DFT results

When CsCl-type CoSi [Pm-3m] is calculated with r2SCAN meta-GGA, the density of states within about 0.4 eV of the Fermi level is 0.498 states/eV per atom, the spin polarisation near the Fermi level is -65.10 % and the largest spin moment on one atom is 0.945 μB. When Ag incorporated on the Zn sublattice (AgZn) in Ti2TaZn6 [P6/mmm, no. 191] (1 in 18) is calculated with r2SCAN+SOC (remark: doubtful: it includes the strain energy of another functional's geometry), the substitution energy is 0.89 eV. We ran DFT (PBEsol) on Sn3Bi6SbAs2 [C2/m] and found that its density of states within about 0.4 eV of the Fermi level is 0.539 states/eV per atom. When the (101) face of rutile tin dioxide [P42/mnm, no. 136] (8.0 Å film) is calculated with DFT (PBEsol), the electron affinity is 6.47 eV. Experimentally, SnO2 (P42/mnm) has an electron affinity of 4.5 eV. We ran vdW-DF3-opt2 on the (010) face of Y6Rh5Pd [Cmmm, no. 65] (14.4 Å film) and found that its density of states within about 0.2 eV of the Fermi level is 0.562 states/eV per atom. We ran HSE06 hybrid DFT on KTlCl4 [I41/a, no. 88] and found that its lattice constant a is 7.019 Å, its lattice constant c is 15.69 Å, its density is 3.310 g/cm³, its mean distance to the nearest neighbour is 2.580 Å and its shortest distance between two atoms is 2.446 Å. Experimentally, it has a = 6.892, c = 15.327 Å (diffraction). When Sr3Cu2Zn2As4 [P-3m1, no. 164] is calculated with DFT-LDA, the density of states within about 0.4 eV of the Fermi level is 0.071 states/eV per atom. We ran HSE12 on a neutral S vacancy (site 3 of 3) in a sheet of WMoS3Se (36-atom cell) (remark: doubtful) and found that its electron affinity is 4.43 eV. When the (001) face of NpS2 [P4/nmm, no. 129] (7.5 Å film) is calculated with PBEsol+SOC, the density of states within about 0.2 eV of the Fermi level is 1.959 states/eV per atom, the largest spin moment on one atom is 3.174 μB and the largest orbital moment on one atom, in size is 2.568 μB. We ran r2SCAN meta-GGA on a neutral vacancy on the Si sublattice (VSi) (next to 3 C and 1 Ge) in Ge5Si5C2 [P3m1, no. 156] (36-atom cell) and found that its mean outward shift of the defect site's first shell of neighbours is 0.357 Å and its largest shift of a host atom is 0.688 Å. When Sb incorporated on the Se sublattice (SbSe) (site 2 of 5) in Cd2Hg8S5Se5 [Cm, no. 8] (10% Sb) is calculated with DFT (PBEsol) (remark: doubtful), the net spin moment of the cell is 0.105 μB and the largest spin moment on one atom is 0.026 μB. We ran SevenNet-0 (machine-learned potential) on Y3Cu2Al [P4/mmm, no. 123] and found that its shear modulus (Hill average) is 22.96 GPa, its Young's modulus (Hill average) is 62.15 GPa, its elastic constant C11 is 95.81 GPa, its elastic constant C12 is 57.72 GPa, its elastic constant C13 is 58.10 GPa and its elastic constant C33 is 97.43 GPa. We ran HSE06 hybrid DFT on the (001) face of Nb5C2 [C2/c, no. 15] (13.6 Å film) and found that its work function is 3.36 eV. We ran r2SCAN meta-GGA on neutral interstitial La (La_i) in LaHf2Ir2 [I4/mmm, no. 139] (25-atom cell, from the pure elements) and found that its formation energy is 3.04 eV. We ran DFT (PBEsol) on magnesium zirconate [Pnma, no. 62] and found that its mean electron effective mass is 1.06 electron masses. We ran PET-MAD-S 1.6 (machine-learned potential) on the (101) face of SrRuPF [P4/nmm, no. 129] (14.5 Å film) and found that its surface energy is 1.18 J/m².